HfZr2N3 (space group C2/m), C2/m order with 50% unlike pairs
functional: PBE
computed band gap: 0.0 eV

ordered Ga₀.₂₅Al₀.₇₅N (space group Cm), (001)-plane biaxial strain: -0.5%
functional: HSE06@PBE
computed band gap: 4.9 eV
measured: Ga0.25Al0.75N (alloy, wurtzite, P63mc): band gap 5.25 eV (film, 300 K, deep-UV photoluminescence)